| Crystal | Space group | Functional | Mean atomic volume [Å^3/atom] | measured |
|---|---|---|---|---|
| NiRhPt2 | I4/mmm | r2SCAN meta-GGA | 13.9 | - |
| NaIn5Se8 | P-42m | r2SCAN+rVV10 | 29.9 | - |
| Na3Nd2DySe6 | C2/m | r2SCAN+rVV10 | 26.2 | - |
| NH4TiOF3 | Pma2 | r2SCAN+rVV10 | 8.8 | - |
| YAg2 | I4/mmm | r2SCAN meta-GGA | 21.2 | - |
| Ti2RhN | R-3m | r2SCAN meta-GGA | 12.3 | - |
| Ta2V3Co | R-3m | r2SCAN meta-GGA | 14.4 | - |
| Zr2PdPt | Pmn21 | r2SCAN meta-GGA | 19.1 | - |
| Gd6Co2Ga | Immm | r2SCAN meta-GGA | 25.4 | volume 24.62 Å³/atom (diffraction) |
| CaSb2 | Pnma | r2SCAN+rVV10 | 28.9 | - |
| BaSr6Au3 | P21/m | r2SCAN meta-GGA | 42.3 | - |
| K2HgF6 | P-3m1 | r2SCAN meta-GGA | 15.5 | - |